{"compound": "LiCaAlF6", "space_group": "P-31c", "method": "r2SCAN", "r2SCAN-calculated ε_inf": 1.98}
{"compound": "K3SeS2", "space_group": "P31m", "method": "r2SCAN", "r2SCAN-calculated ε_inf": 3.14}
{"compound": "lithiated spinel LCO", "method": "r2SCAN", "r2SCAN-calculated ε_inf": 6.10}
{"compound": "Cu4TiS4", "space_group": "I-42m", "method": "r2SCAN", "r2SCAN-calculated ε_inf": 9.15}
{"compound": "K2BaSrAs2", "space_group": "Pmn21", "method": "r2SCAN", "r2SCAN-calculated ε_inf": 5.99}
{"compound": "Sr2ScSbO6", "space_group": "P21/c", "method": "r2SCAN", "r2SCAN-calculated ε_inf": 3.90}
{"compound": "Si3O4F4", "space_group": "I-42d", "method": "r2SCAN", "r2SCAN-calculated ε_inf": 1.25}
{"compound": "witherite (barium carbonate)", "space_group": "Pnma", "method": "r2SCAN", "r2SCAN-calculated ε_inf": 2.69}
{"compound": "trigonal yttrium oxysulphide", "method": "r2SCAN", "r2SCAN-calculated ε_inf": 4.72}
{"compound": "MgH(BH4)", "space_group": "I212121", "method": "r2SCAN", "r2SCAN-calculated ε_inf": 2.37}
{"compound": "La2SeI4", "space_group": "C2/m", "method": "r2SCAN", "r2SCAN-calculated ε_inf": 6.07}
{"compound": "Sr2HfGeO6", "space_group": "P4/mbm", "method": "r2SCAN", "r2SCAN-calculated ε_inf": 4.12}
{"compound": "CsCuThTe3", "space_group": "Cmcm", "method": "r2SCAN", "r2SCAN-calculated ε_inf": 6.68}
{"compound": "BaCu2S2", "space_group": "I4/mmm", "method": "r2SCAN", "r2SCAN-calculated ε_inf": 8.18}
{"compound": "PbAu2S2", "space_group": "P41212", "method": "r2SCAN", "r2SCAN-calculated ε_inf": 9.88}
{"compound": "zinc metaphosphate", "space_group": "C2", "method": "r2SCAN", "r2SCAN-calculated ε_inf": 2.54}
{"compound": "water", "space_group": "P41212", "method": "r2SCAN", "r2SCAN-calculated ε_inf": 2.00, "observed": "H2O (ice, P63/mmc): electronic permittivity 1.72 (optical value)"}
{"compound": "magnesite (magnesium carbonate)", "space_group": "R-3c", "method": "r2SCAN", "r2SCAN-calculated ε_inf": 2.67}
{"compound": "CuScS2", "space_group": "P3m1", "method": "r2SCAN", "r2SCAN-calculated ε_inf": 9.34}
{"compound": "potassium hexafluorotantalate", "space_group": "Cmme", "method": "r2SCAN", "r2SCAN-calculated ε_inf": 2.23}
{"compound": "PbSc2S4", "space_group": "Pnma", "method": "r2SCAN", "r2SCAN-calculated ε_inf": 8.56}
{"compound": "CBTS", "space_group": "P3121", "method": "r2SCAN", "r2SCAN-calculated ε_inf": 7.84, "observed": "BaCu2SnS4 (trigonal P31): electronic permittivity 4.8 (film, spectroscopic ellipsometry)"}
{"compound": "NaLuO2", "space_group": "R-3m", "method": "r2SCAN", "r2SCAN-calculated ε_inf": 3.42}
{"compound": "pentahydrite (MgSO4·5H2O)", "method": "r2SCAN", "r2SCAN-calculated ε_inf": 2.26}